We ran PET-OMat-S (machine-learned potential) on gamma-brass Cu5Zn8 (+0.5% (001) biaxial strain) and found that its average volume per atom is 13.5 Å³/atom. Experimentally, unstrained Cu5Zn8 (I-43m) has a volume of 13.46 Å³/atom (diffraction).
When HfSn3Se8 (P-3m1, trigonal) is calculated with PET-OMat-S+D3(BJ) (machine-learned potential), the average volume per atom is 25.5 Å³/atom.
When NbMoN2 (P-6m2, hexagonal) (pressurized to 7.5 GPa) is calculated with MACE-MPA-0 (machine-learned potential), the average volume per atom is 10.3 Å³/atom.
When fcc Ir is calculated with optB88-vdW, the average volume per atom is 14.6 Å³/atom. Measurements on it find a volume of 14.15 Å³/atom (diffraction).
We ran GGA-PBEsol on pyrochlore Bi2Os2O7 and found that its average volume per atom is 12.6 Å³/atom.
We ran GGA-PBE on Mg2SSe (P-4m2) (-2% biaxial strain in the (001) plane) and found that its average volume per atom is 25.1 Å³/atom.
When TiMoN2 (P-3m1) is calculated with GGA-PBE, the average volume per atom is 9.9 Å³/atom.
We ran LDA on Ba4Bi3 (I-43d, cubic) and found that its average volume per atom is 40.2 Å³/atom. Measurements on Ba4Bi3 (I-43d) find a volume of 41.94 Å³/atom (diffraction).
We ran PET-OMat-S (machine-learned potential) on BeY3PS4 (P-43m, cubic) and found that its average volume per atom is 22.7 Å³/atom.
We ran r²SCAN on Nb3AlC2 (P6_3/mmc, hexagonal) and found that its average volume per atom is 13.4 Å³/atom.
When KTaS3 (R3m, rhombohedral) is calculated with r²SCAN, the average volume per atom is 23.4 Å³/atom.
We ran MACE-MPA-0 (machine-learned potential) on Ge2HfSiO6 (I4mm, tetragonal) (pressurized to 6 GPa) and found that its average volume per atom is 11.3 Å³/atom.
When ZrVSiGe (Pmm2) is calculated with GGA-PBEsol, the average volume per atom is 15.9 Å³/atom.
We ran GGA-PBE on ordered Mg0.5Zn0.5O (Pmn2_1, orthorhombic) (uniaxially strained by -2.4% along [001]) and found that its average volume per atom is 12.2 Å³/atom.
When Li2Sn2C3 (R3m, rhombohedral) (pressurized to 6 GPa) is calculated with GGA-PBEsol, the average volume per atom is 13.1 Å³/atom.
When In2PI (P3m1, trigonal) (pressurized to 6 GPa) is calculated with PBE+D3(BJ), the average volume per atom is 24.7 Å³/atom.
We ran PET-MAD-S 1.6 (machine-learned potential) on Ga3Al3N4As2 (Pmm2) (+2% uniaxial strain along [010]) and found that its average volume per atom is 14.2 Å³/atom.
When Ni2AsBr (P-6m2) (at 5 GPa) is calculated with r²SCAN, the average volume per atom is 15.6 Å³/atom.
When IrNi2Au (Pmmm, orthorhombic) (pressurized to 4.5 GPa) is calculated with GGA-PBE, the average volume per atom is 13.3 Å³/atom.
We ran WC on Ba2OI2 (Cmmm, orthorhombic) and found that its average volume per atom is 33.7 Å³/atom.
When W2MoSi6 (C222) (+1% biaxial strain in the (001) plane) is calculated with PET-OMat-S (machine-learned potential), the average volume per atom is 13.7 Å³/atom.
When ScIn2GaN4 (P3m1, trigonal) is calculated with PET-MAD-S 1.6 (machine-learned potential), the average volume per atom is 14.2 Å³/atom.
When CoNiSi2 (Pmc2_1, orthorhombic) (-0.8% (001) biaxial strain) is calculated with PET-OMat-S (machine-learned potential), the average volume per atom is 11.8 Å³/atom.
When Sn6C5Ge (P3m1) is calculated with LDA, the average volume per atom is 17.0 Å³/atom.
When Ag2AuAsCl6 (Fm-3m, cubic) is calculated with PET-MAD-S 1.6 (machine-learned potential), the average volume per atom is 25.1 Å³/atom.
When GaAl6As5Sb2 (R3m) (-1.6% biaxial strain in the (0001) plane) is calculated with PET-OMat-S (machine-learned potential), the average volume per atom is 24.8 Å³/atom.
We ran r2SCAN+D3(BJ) on InGaPSb (P3m1, trigonal) and found that its average volume per atom is 26.8 Å³/atom.
When LiNbS3 (R-3c, rhombohedral) (pressurized to 16 GPa) is calculated with GGA-PBE, the average volume per atom is 16.9 Å³/atom.
When GaVO4 (Cmmm) is calculated with vdW-DF-C09, the average volume per atom is 10.0 Å³/atom.
We ran GGA-PBEsol on HfSnSe4 (P-4m2, tetragonal) and found that its average volume per atom is 24.3 Å³/atom.
When Pt4AuCuSn2 (Amm2, orthorhombic) is calculated with PET-OMat-S (machine-learned potential), the average volume per atom is 16.8 Å³/atom.
When B6N5As (Cm, monoclinic) (pressurized to 12 GPa) is calculated with GFN1-xTB (tight binding), the average volume per atom is 6.9 Å³/atom.